Crystal, Symmetry, Case, experimental value, Method, Calculated bandgap [eV]
Si2CGe, "P-4m2, No. 115", "biaxial ε_∥ = -1%, (001) plane", -, r²SCAN, 0.00
ZrHf2SiO8, "P-4m2, No. 115", -, -, SCAN, 2.26
rock-salt TlBr, "Fm-3m, No. 225", lattice parameters set to TlCl values, "unstrained TlBr (CsCl type, Pm-3m): band gap = 2.68 eV (indirect)", revPBE, 2.42
IrTaSi2, "Pmc2_1, No. 26", -, -, LDA+SOC, 0.00
C, -, "sheet, +0.5% uniaxial strain in its plane, at right angles to a shortest lattice vector", -, HSE, 0.00
4H-SiC, P63mc, +2.4% shear strain between [11-20] and [1-100], "unstrained SiC (4H, P63mc): band gap = 3.23 eV (approximate)", GW (G0W0 from PBE), 2.87
YLaMgO4, "I4mm, No. 107", -, -, DFT-LDA, 2.70
M'-YTaO4, P2/c, -, "band gap = 5.1 eV (powder, absorption edge and luminescence excitation)", rev-vdW-DF2, 4.03
SiSbAsO7, "P6_3, No. 173", "biaxial ε_∥ = +0.8%, (11-20) plane", -, HSE06@PBE, 3.79
LaBiAl2O6, I-42m, +1.2% biaxial strain in the (001) plane, -, r²SCAN, 3.03
CuPt-ordered In0.5Ga0.5As, -, -, "In0.5Ga0.5As (alloy, F-43m): band gap = 0.72 eV (polycrystal, 300 K, direct, n = 5e16 to 2.5e18 cm-3, photoconductivity)", PBEsol+D3(BJ), 0.00
PbTiO3, R3m, on the lattice of BaTiO3, -, GW (G0W0 from PBE), 4.09
Sn3ZrS8, -, 2D sheet, -, HSE, 1.66
CuZr, "Pm-3m, No. 221", "+1.5% biaxial strain in (001), no Poisson relaxation", -, PBE+SOC, 0.00
SnCdO3, "R32, No. 155", "biaxial ε_∥ = -1.5%, (0001) plane", unstrained SnCdO3 (Pnma): optical gap = 3.0 eV (at an unstated temperature), HSE, 2.13
Zr2CSe, "P6_3/mmc, No. 194", lattice parameters set to Zr2CS values, "unstrained Zr2CSe (211 MAX phase, hexagonal, P63/mmc): band gap = 0 eV (metallic, no gap)", r²SCAN, 0.00